Computed values

We ran PET-MAD-S 1.6+D3(BJ) (machine-learned potential) on MgHg4S5 (space group I-4) (-1.5% uniaxial strain along [110]) and found that its volume is 25.0 Å³ per atom.

We ran r²SCAN on B1 lead telluride and found that its volume is 34.7 Å³ per atom. When it is measured, the volume is 33.61 Å³/atom (298 K, diffraction).